Calculated properties

DFT-r2SCAN predicts that Ca₂HfPt₄Ga₃ [P4̄m2] has an atomic volume of 19.3 Å³/atom.

DFT-r2SCAN gives HfZr₂Pd₅ [Pbam] an atomic volume of 17.4 Å³/atom.

DFT-r2SCAN predicts that Ga17Al12 [I-43m] has an atomic volume of 17.3 Å³/atom.

DFT-r2SCAN predicts that K₃AgCr₂O₈ [P3̄m1] has an atomic volume of 15.7 Å³/atom.

r²SCAN+U gives Ni₂PtF₈ [C2/m] an atomic volume of 11.8 Å³/atom.

r²SCAN+rVV10 gives C₁₈H₂₀N₄O₆ [P1̄] an atomic volume of 8.8 Å³/atom. Experiment gives it a volume of 9.21 Å³/atom (100 K, diffraction).

r²SCAN+U gives Fr₂KMoF₆ [Fm3̄m] an atomic volume of 20.1 Å³/atom.

DFT-r2SCAN predicts that Ba2ZnMoN4 [Pmmn] has an atomic volume of 17.4 Å³/atom.

DFT-r2SCAN predicts that Li₃CuP₃ [C2/m] has an atomic volume of 14.9 Å³/atom.

r²SCAN+rVV10 gives Tl₂Sr₂USe₆ [C2/m] an atomic volume of 32.5 Å³/atom.

r²SCAN+rVV10 predicts that TlYZnSe₃ [Cmcm] has an atomic volume of 26.5 Å³/atom.

r²SCAN+rVV10 gives TlAgCd₂Cl₈ [P2/m] an atomic volume of 24.8 Å³/atom.

r²SCAN+rVV10 predicts that RbCe₂S₆ [Immm] has an atomic volume of 25.9 Å³/atom.

r²SCAN+rVV10 gives SrLa₅Se₈ [I4̄] an atomic volume of 26.8 Å³/atom.

DFT-r2SCAN gives Pt₃Cu₂Au [P3̄m1] an atomic volume of 14.6 Å³/atom.

r²SCAN+rVV10 gives cesium lead bromide [P4/mbm] an atomic volume of 39.5 Å³/atom. In experiments on CsPbBr3 (Pnma), the volume is 39.66 Å³/atom (293 K, diffraction).